{"formula": "C6H3F5O3Se", "sg": "P-1, #2", "case": "under 0.5 GPa", "xc": "MACE-MPA-0+D3(BJ) (machine-learned potential)", "lowest q = 0 optical phonon frequency ν_opt (minus sign if imaginary) [cm-1]": 17.18}
{"formula": "NbIrPb", "sg": "F-43m, #216", "xc": "PBEsol", "computed lowest direct bandgap [eV]": 1.147}
{"formula": "PtAl", "sg": "R-3m", "case": "on the lattice of PtCu", "xc": "PBEsol", "density of electronic states g(E) within roughly 0.2 eV on either side of the Fermi level [states/eV per atom]": 0.356, "Fermi-surface average of v_F [10⁵ m/s]": 7.484, "Voigt–Reuss–Hill shear modulus [GPa]": 104.2, "Young's modulus E in the Hill approximation [GPa]": 279.2, "C11 [GPa]": 513.6, "C12 [GPa]": 253.3}
{"formula": "TaMo3S5Te3", "sg": "P3m1", "xc": "SCAN+rVV10", "density of electronic states g(E) within roughly 0.4 eV on either side of the Fermi level [states/eV per atom]": 0.214}
{"formula": "MnFeNi4Ga2", "sg": "P4/mmm, #123", "case": "uniaxially strained by +1% along [001]", "xc": "PBEsol", "density of electronic states g(E) within roughly 0.2 eV on either side of the Fermi level [states/eV per atom]": 0.714, "spin polarisation in the vicinity of the Fermi level [%]": -47.74, "maximum spin magnetic moment on a single atom [μ_B]": 3.173, "strain energy [meV atom⁻¹]": 0.201, "uniaxial stress σ (positive in tension) [GPa]": 0.824}
{"formula": "PtPd2Tl", "sg": "P4/mmm, #123", "xc": "LAK", "density of electronic states g(E) within roughly 0.2 eV on either side of the Fermi level [states/eV per atom]": 0.782, "Fermi-surface average of v_F [10⁵ m/s]": 3.618}
{"formula": "C6H8O4", "sg": "P1, #1", "case": "+2.4% equibiaxial strain in (010)", "xc": "rVV10", "V/N [A^3/atom]": 9, "observed": "unstrained C6H8O4 (P1): volume = 9.21 Å³/atom (293 K, diffraction)"}
{"formula": "CoCuP", "sg": "F-43m", "case": "on the lattice of CoCuAs", "xc": "HSE06", "magnetic moment [μ_B/atom]": 0.6}
{"formula": "Ti3In2", "sg": "R-3m, #166", "xc": "PET-OMat-S (machine-learned potential)", "remark": "without LO-TO splitting", "top zone-centre optical mode [cm-1]": 230}
{"formula": "ordered NbReS3.5Te0.5", "sg": "Pm, #6", "case": "uniaxially strained by +0.5% along [010]", "xc": "r2SCAN+D3(BJ)", "reciprocal of the direction-averaged inverse hole effective mass [mₑ]": 1.004, "strain energy [meV atom⁻¹]": 0.296, "uniaxial stress σ (positive in tension) [GPa]": 0.977}
{"formula": "ScTi2CrO6", "sg": "R3, #146", "xc": "r2SCAN", "remark": "doubtful", "mass per unit volume [g/cc]": 4.519, "average nearest-neighbour interatomic distance [Å]": 1.999, "cell parameter a [Å]": 5.146, "lattice parameter c [Å]": 13.87, "mean distance between the chromium site and the 6 closest atoms [Å]": 2.021}
{"formula": "AsVO4", "sg": "I4_1/a, #88", "xc": "r2SCAN", "enthalpy of formation [eV per atom]": -1.7}
{"formula": "diantimony tritelluride", "sg": "R-3c, #167", "case": "uniaxially strained by -2% along [1-100]", "xc": "HSE06", "V/N [A^3/atom]": 40, "observed": "unstrained Sb2Te3 (R-3m): volume = 31.24 Å³/atom (diffraction)"}
{"formula": "LaHfSbO6", "sg": "P312", "case": "-1% biaxial strain in the (11-20) plane", "xc": "MS1", "median energy of optical excitations [eV]": 9.206, "strain energy [meV atom⁻¹]": 2.036, "mean in-plane stress σ_∥ (positive = tensile) [GPa]": -2.005}
{"formula": "Fe3Au5", "sg": "Cmmm, #65", "xc": "PBEsol", "density of electronic states g(E) within roughly 0.2 eV on either side of the Fermi level [states/eV per atom]": 1.040, "spin polarisation in the vicinity of the Fermi level [%]": -75.51, "maximum spin magnetic moment on a single atom [μ_B]": 2.936}
{"formula": "AgLa2O3H", "sg": "Immm, #71", "xc": "HSE06", "density of electronic states g(E) within roughly 0.2 eV on either side of the Fermi level [states/eV per atom]": 0.075}
{"formula": "MnCrF6", "sg": "R-3", "xc": "PBEsol", "density of electronic states g(E) within roughly 0.2 eV on either side of the Fermi level [states/eV per atom]": 0.686, "spin polarisation in the vicinity of the Fermi level [%]": 100, "maximum spin magnetic moment on a single atom [μ_B]": 3.885}
{"formula": "15R-zinc monosulfide", "case": "uniaxially strained by -1.5% along [0001]", "xc": "r2SCAN", "computed lowest direct bandgap [eV]": 2.836, "observed": "unstrained ZnS (β, F-43m): band gap = 3.6 eV (0 K)"}
{"formula": "VS2", "sg": "P63/mmc", "xc": "r2SCAN+D3(BJ)", "V/N [A^3/atom]": 17}
{"formula": "Cs2PdCdBr6", "sg": "I4/mmm, #139", "xc": "LAK", "enthalpy of formation [eV per atom]": -1.5}
{"formula": "Ni5GaP", "sg": "P4/mmm, #123", "xc": "r2SCAN", "V/N [A^3/atom]": 11}
{"formula": "ordered Hf0.2Ti0.8W", "sg": "P4/mmm, #123", "xc": "r2SCAN", "V/N [A^3/atom]": 16}
{"formula": "ordered PbHgSe0.5Te1.5", "sg": "P-4m2, #115", "xc": "HSEsol", "computed lowest direct bandgap [eV]": 1.109, "reciprocal of the direction-averaged inverse hole effective mass [mₑ]": 0.425}
{"formula": "BeHg3SeTe3", "sg": "Amm2, #38", "xc": "r2SCAN", "maximum first-shell Be–neighbour separation r_max [Å]": 2.574}
{"formula": "Co3Fe3Cu2", "sg": "Cmmm, #65", "xc": "PBEsol+DMFT", "maximum PM-phase persistent d-shell moment [μ_B]": 2.342, "largest instantaneous d-shell magnetic moment [μ_B]": 2.636}
{"formula": "ordered Zn0.75Hg0.25S0.75Te0.125Se0.125", "sg": "Imm2, #44", "case": "-0.8% equibiaxial strain in (001)", "xc": "Stillinger-Weber (force field)", "strain energy [meV atom⁻¹]": 0.917, "mean in-plane stress σ_∥ (positive = tensile) [GPa]": -0.820}
{"formula": "K2AuCuSe2", "sg": "C2/m, #12", "case": "-1.5% equibiaxial strain in (010)", "xc": "r2SCAN", "V/N [A^3/atom]": 31}
{"formula": "ordered NiPdSb0.5As0.5", "sg": "P4mm, #99", "xc": "SevenNet-l3i5 (machine-learned potential)", "C11 [GPa]": 176.4, "C12 [GPa]": 133.4, "C13 [GPa]": 143.9, "C33 [GPa]": 235.2, "C44 [GPa]": -76.21}
{"formula": "ordered In0.8Al0.1Ga0.1P0.6Sb0.4", "sg": "C2, #5", "case": "applied [100]–[010] shear of +1.5%", "xc": "HSE03+SOC", "computed lowest direct bandgap [eV]": 0.349}
{"formula": "gallium monoselenide", "sg": "Fm-3m, #225", "xc": "PBEsol", "V/N [A^3/atom]": 20, "observed": "GaSe (P63/mmc): volume = 24.13 Å³/atom (diffraction)"}
{"formula": "Li2ZnBr2I2", "sg": "P1, #1", "xc": "HSE06", "computed bandgap [eV]": 4.5}
{"formula": "SmSnO", "sg": "P4/nmm", "xc": "HSE06", "V/N [A^3/atom]": 21}